- Mg2Zn4S3Te3 (space group Cm), (010) surface, 6.2 Å film: r²SCAN ionization potential 6.06 eV
- Sn (space group P6₃/mmc, hexagonal): LDA volume 34.2 Å³ per atom [lab value: Sn (I41/amd): volume 27.05 Å³/atom (diffraction)]